DFT results

| Compound | Space group | Case | Method | Average volume per atom [Å³/atom] | measured |
|---|---|---|---|---|---|
| Ru₂SrP₂ | Fmmm | - | MACE-MPA-0 (machine-learned potential) | 18.6 | - |
| VTa₅ | P-3m1 | - | GGA-PBEsol | 17.0 | - |
| RbCsHCl | R3m | - | PET-MAD-S 1.6 (machine-learned potential) | 34.6 | - |
| PdV₄Si₅ | P4/mmm | - | GGA-PBEsol | 12.9 | - |
| CaZn2P2 | P-3m1 | - | PET-MAD-S 1.6 (machine-learned potential) | 19.0 | volume 19.31 Å³/atom (diffraction) |
| PtTa | Pmma | -2% uniaxial strain along [001] | GGA-PBEsol | 15.8 | - |
| ZnPt₂ScLa | F222 | - | GGA-PBEsol | 20.3 | - |
| Ga₃RuMg₂ | R-3m | -3% biaxial strain in the (0001) plane | r2SCAN+D3(BJ)+SOC | 15.4 | - |
| RbBiOTe | R3m | - | r2SCAN meta-GGA | 27.2 | - |
| W5Mo4 | I4/mmm | at 5 GPa | MACE-MPA-0 (machine-learned potential) | 15.7 | - |
| ZnTa₅ | P-62m | - | PET-MAD-S 1.6 (machine-learned potential) | 17.8 | - |
| LaAgO3 | Ama2 | - | revPBE0 | 15.2 | - |
| TlKI₂ | R3m | - | SG4 | 43.1 | - |
| Al₄ScN₅ | I-4m2 | - | MS-PBEl | 11.4 | - |
| AgAu₅ | Cmmm | -0.5% uniaxial strain along [010] | HSE06 hybrid DFT | 17.5 | - |
| LuZr4 | I4/m | - | TM | 23.6 | - |
| TaOI₃ | C2/m | - | HSE06+D3(BJ) | 29.5 | - |
| CdMgSe₂ | I-42d | - | rev-vdW-DF2 | 27.8 | - |
| WTa₄C₂N₃ | P3m1 | - | HSE06 hybrid DFT | 10.7 | - |
| ZrCu₂Na₂Te₄ | C2/m | - | HSE06 hybrid DFT | 26.0 | - |
| BiAuSrBa | F-43m | - | r2SCAN meta-GGA | 34.1 | - |
| gamma-GeSi₂N₄ | - | at 7.5 GPa | r2SCAN meta-GGA | 8.6 | - |
| Mg₄Si₃GeN₈ | P1 | - | PET-OMAD-S+D3(BJ) (machine-learned potential) | 10.7 | - |
| Au₂Pd₃Zr | Cmmm | - | HSE06 hybrid DFT | 16.5 | - |